Computed values

- hexagonal BaSnGe$_3$O$_9$ (P$\bar{6}$c2, no. 188), pressurized to 16 GPa: PET-MAD-S 1.6 (machine-learned potential) mean atomic volume 14 A^3/atom [experimental value: BaSnGe3O9 (P-6c2) at ambient pressure: volume = 15.04 Å³/atom (diffraction)]
- tungsten(IV) telluride, 2D form: rSCAN (remark: without LO-TO splitting) maximum zone-center phonon frequency (no LO-TO splitting) 246 cm⁻¹
- ferroelectric LiNbO3 (R3c), -3% biaxial strain in the (11-20) plane: GGA-PBEsol E(ε) − E(0) 16.48 meV atom⁻¹, average in-plane normal stress (+ tensile, − compressive) -8.347 GPa
- monoclinic NaYC$_2$O$_6$ (C2, no. 5), +1.6% uniaxial strain parallel to [100]: GGA-PBE unit-cell parameter a 7.109 Å, unit-cell parameter b 5.094 Å, c 7.498 Å, crystallographic density D$_x$ 3.059 g cm⁻³, nearest-neighbor distance averaged over all atoms 1.509 Å, minimum first-shell distance around Na 2.389 Å
- trigonal ordered Ga$_{0.5}$Al$_{0.5}$P (P3m1, no. 156): WC m$_h$* (harmonic average over directions) 0.285 mₑ
- orthorhombic AuAg$_9$In$_2$ (Cmmm, no. 65): optB88-vdW E$_{form}$ 0.0 eV atom⁻¹
- rhombohedral Al$_2$NP (R3m, no. 160), -2.4% equibiaxial strain in (0001): PET-OMat-S+D3(BJ) (machine-learned potential) E(ε) − E(0) 11.88 meV atom⁻¹, average in-plane normal stress (+ tensile, − compressive) -5.704 GPa
- CdAl2Bi2 (Cmmm): r2SCAN+D3(BJ)-ATM density of states within about 0.2 eV of the Fermi energy 0.471 states/eV per atom
- SiO2 (Ima2), at 16 GPa: GGA-PBEsol mean atomic volume 11 A^3/atom [experimental value: SiO2 (P3221) at ambient pressure: volume = 12.56 Å³/atom (diffraction)]
- orthorhombic Au$_2$PbSb$_2$ (Cmcm, no. 63): PET-MAD-S 1.6 (machine-learned potential) (remark: without LO-TO splitting) maximum zone-center phonon frequency (no LO-TO splitting) 217 cm⁻¹
- trigonal ordered VS$_{1.5}$Te$_{0.5}$ (P3m1, no. 156), cell parameters taken from Mo$_2$S$_3$Te: PBE+rVV10L net magnetic moment μ 0.3 Bohr magnetons per atom
- rhombohedral silver aluminum disulfide (R3m, no. 160): PET-MAD-S 1.6 (machine-learned potential) E$_{form}$ -0.9 eV atom⁻¹